Task: estimate the rev-vdW-DF2 result for a neutral Pd vacancy in PdNi3Ge2Si2 (Pm) (32-atom cell, from the pure elements) (remark: doubtful: it includes the strain energy of another functional's geometry).
Answer: formation energy 1.39 eV

Q: What does revPBE give for the scandium aluminum indium nitride Sc$_{6}$Al$_{3}$InN$_{10}$ (Amm2) (remark: doubtful: it includes the strain energy of another functional's geometry)?
A: The energy of mixing from Sc3In2N5 and Sc3Al2N5 in the I4/mmm structure is 13.02 meV/atom.

Task: estimate the RPBE result for BaZrAl4Ge4 (P2/m) (remark: doubtful: it includes the strain energy of another functional's geometry).
Answer: formation energy -0.19 eV per atom

Task: estimate the PBE result for the (001) surface of BiS2 (C2/m) (22.0 Å film).
Answer: mean distance to the nearest neighbour 2.430 Å, distance between the film's outermost nuclei 22.17 Å and shortest distance between two atoms 2.079 Å

Q: What does HSE06@PBE give for the Ga$_{2}$AlP$_{2}$Sb (100) surface (I$\bar{4}$m2) (film 8.1 angstroms in thickness)?
A: The electron affinity is 3.80 eV.

Q: What does PBE give for a (11$\bar{2}$0) slab of cadmium zinc sulfide CdZnS$_{2}$ (P3m1) (film 7.9 angstroms in thickness)?
A: The ionization potential is 6.17 eV.

Q: What does PBE+D3 give for Ga$_{3}$Al$_{2}$BAsSb$_{5}$ (Cm) (remark: doubtful: it includes the strain energy of another functional's geometry)?
A: The formation energy is -0.03 eV per atom.

Task: estimate the PBEsol result for the Ta$_{3}$CN$_{2}$ (010) surface (Cm) (film 8.9 angstroms in thickness).
Answer: work function 4.50 eV

Task: estimate the rev-vdW-DF2 result for a neutral S interstitial ($\mathrm{S_{i}}$) in tungsten molybdenum sulfide WMoS$_{4}$ (P$\bar{6}$m2) (vs. pure elements, 24 atoms/cell).
Answer: formation energy 2.66 eV

Task: estimate the CHGNet 0.3.0 (machine-learned potential) result for a (100) slab of gallium aluminum antimonide Ga$_{2}$AlSb$_{3}$ (Imm2) (film 4.4 angstroms in thickness).
Answer: surface energy 0.31 J/m²

Task: estimate the PBE result for ZrSiC2 (P63mc).
Answer: lattice constant a 3.377 Å and lattice constant c 10.94 Å

Task: estimate the PBE result for the (11-20) surface of In2GaAlN4 (P3m1) (8.4 Å film).
Answer: mean distance to the nearest neighbour 1.954 Å, distance between the film's outermost nuclei 7.148 Å and shortest distance between two atoms 1.814 Å

Task: estimate the HSE06 result for the gallium aluminum nitride Ga$_{3}$AlN$_{4}$ (C2/m).
Answer: computed band gap 2.28 eV
Experiment gives Al0.25Ga0.75N (alloy) an optical gap of 4.2 eV (film, nanostructure, 10 K, approximate absorption edge, waveguide layer in GaN quantum dot heterostructure, photoluminescence excitation).

Q: What does PBE give for the ZrTiGeSi$_{3}$ (100) surface (C2) (film 6.6 angstroms in thickness)?
A: The surface energy is 1.57 J/m².

Q: What does PBEsol give for the (001) surface of Co (Fm-3m) (10.4 Å film)?
A: The mean distance to the nearest neighbour is 2.412 Å, the distance between the film's outermost nuclei is 8.554 Å and the shortest distance between two atoms is 2.400 Å.

Task: estimate the PBEsol result for a neutral Li interstitial ($\mathrm{Li_{i}}$) in Li$_{2}$TaSbO$_{6}$ (R3) (periodic cell with 40 atoms).
Answer: largest shift of a host atom 0.482 Å

Task: estimate the PBEsol result for a (010) slab of CaSn intermetallic (Cmcm) (film 22.9 angstroms in thickness).
Answer: density of states within about 0.2 eV of the Fermi level 0.463 states/eV per atom

Q: What does PBEsol give for 24R-SiC?
A: The lattice constant a is 3.079 Å and the lattice constant c is 60.41 Å.
In experiments on it, a = 3.073, c = 52.78 Å (21R (ccchcch stacking), hexagonal axes).

Q: What does PBEsol give for the (010) surface of TiSi (Cmmm) (10.3 Å film)?
A: The work function is 3.73 eV.

Task: estimate the PBE result for a neutral Al monovacancy (VAl) in lanthanum aluminum oxide LaAlO$_{3}$ (I4/mcm) (periodic cell with 40 atoms) (remark: doubtful).
Answer: net spin moment of the cell 2.995 μB

Q: What does PBE+D3(BJ) give for 2H-NbS$_{2}$?
A: The volume is 18.7 Å³ per atom.

Task: estimate the PBE result for the barium palladium oxide Ba$_{2}$PdO$_{3}$ (Immm).
Answer: lattice constant a 3.874 Å, lattice constant b 4.134 Å and lattice constant c 13.37 Å
When it is measured, a = 3.836, b = 4.08, c = 13.335 Å (diffraction, on the paper's own axes).

Q: What does LDA give for N-site C (CN) (site 3 of 8) in Ge$_{3}$Si$_{3}$N$_{8}$ (Pm) (substituted fraction x = 1/16)?
A: The net spin moment of the cell is 1 μB and the largest spin moment on one atom is 0.384 μB.

Q: What does PBE give for the calcium cadmium zinc germanide CaCdZn$_{4}$Ge$_{2}$ (R$\bar{3}$m)?
A: The lattice constant a is 4.189 Å and the lattice constant c is 32.02 Å.

Q: What does LDA give for the zinc-blende CdS (110) surface (film 18.5 angstroms in thickness)?
A: The electron affinity is 4.58 eV.
In the lab, CdS (P63mc) shows an electron affinity of 4.5 eV (n-type).

Task: estimate the r2SCAN result for Ge$_{2}$BiSbTe$_{2}$Se$_{3}$ (Cm) (remark: doubtful: it includes the strain energy of another functional's geometry).
Answer: energy of mixing from Ge2BiSbTe5 and Ge2BiSbSe5 in the Cm structure 4.445 meV/atom

Task: estimate the r2SCAN result for β-Ga$_{2}$O$_{3}$ (C2/m).
Answer: computed smallest direct gap 2.629 eV
In the lab, it shows a smallest direct gap of 4.9 eV (β, ARPES).

Task: estimate the PBE result for TiMo$_{5}$ intermetallic (P2/m).
Answer: formation energy -0.09 eV per atom

Task: estimate the PBEsol result for the (11-20) surface of Ce2NiSi3 (P-6m2) (8.1 Å film).
Answer: mean distance to the nearest neighbour 2.483 Å, distance between the film's outermost nuclei 6.215 Å and shortest distance between two atoms 2.279 Å

Task: estimate the HSE06@PBE result for the (110) surface of Zn2GeO4 (I-42d) (5.0 Å film).
Answer: ionization potential 9.35 eV

Task: estimate the r2SCAN result for Hg substituting for Au in Y3Au3Sb4 (I-43d) (8.33% Hg).
Answer: lattice constant a 9.927 Å, mean distance from the doped site to its 8 nearest neighbours 2.991 Å and change in volume per atom 0.650 %

Q: What does LAK give for the (110) surface of alpha-SnS (Pnma) (7.6 Å film) (remark: doubtful: it includes the strain energy of another functional's geometry)?
A: The surface energy is 0.30 J/m².